DFT results

tetragonal TiAuGa2 [P4/mmm, #123], fixed TiAuAl2 cell by r²SCAN -> mean distance to the nearest neighbour 2.787 Å, mean distance from the Ga site to its 12 nearest neighbours 2.813 Å
tetragonal germanium oxide (GeO2) [I-4m2, #119] by r²SCAN -> volume 17.1 Å³/atom; vs experiment: GeO2 (P42/mnm): volume 9.20 Å³/atom (diffraction)
triclinic RbTl3Si2Se6 [P1, #1] by GGA-PBEsol -> theoretical band gap 1.57 eV
monoclinic Ta2NbCN2 [Cm, #8] by GGA-PBEsol -> lowest optical phonon at the zone centre (negative if imaginary) 154.2 cm⁻¹, electron-phonon coupling constant λ 0.307, electrons' mean free path at 300 K 6.476 nm
FeCo2Sn4 [I4/mmm] by optB88-vdW -> net magnetic moment 0.28 μB/atom
monoclinic NaGeH [P21/m, #11] by AM05 -> volume 17.7 Å³/atom
tetragonal YAg2Si2 [I4/mmm, #139] by r²SCAN (remark: without LO-TO splitting) -> highest zone-center phonon frequency 487 cm-1
orthorhombic SnSi3CGe3 [Pmm2, #25] by GGA-PBEsol (remark: without LO-TO splitting) -> highest zone-center phonon frequency 716 cm-1
trigonal MgCdSSe [P3m1, #156], +2% (0001) biaxial strain by AM05 -> energy relative to the unstrained cell 5.269 meV/atom, mean in-plane stress, positive in tension 1.628 GPa
defect stannite zinc gallium selenide by LC-ωPBE -> theoretical smallest direct gap 6.619 eV; vs experiment: band gap 2.44 eV (defective stannite, single crystal, 0 K, temperature-dependent optical absorption)
rhombohedral ScGaZnO4 [R3m, #160], +1.5% (0001) biaxial strain by GGA-PBEsol -> volume 11.4 Å³/atom
tetragonal Rb3TlCl4 [I4/mmm, #139] by r2SCAN+SOC -> volume 35.3 Å³/atom
trigonal CMo2 [P-3m1, #164], -1.5% (10-10) biaxial strain by PET-OMAD-S (machine-learned potential) -> volume 12.0 Å³/atom
tetragonal YZrAl [P4/nmm, #129] by GGA-PBEsol -> phonon-limited resistivity at 300 K 84.0 μΩ cm
Au2BrI [P-421m], at 2 GPa by rVV10 -> lowest optical phonon at the zone centre (negative if imaginary) 24.24 cm⁻¹
orthorhombic R-13 (CClF3) [Cmc21, #36], external pressure of 2 GPa by MACE-MPA-0+D3(BJ) (machine-learned potential) (remark: without LO-TO splitting) -> highest zone-center phonon frequency 1064 cm-1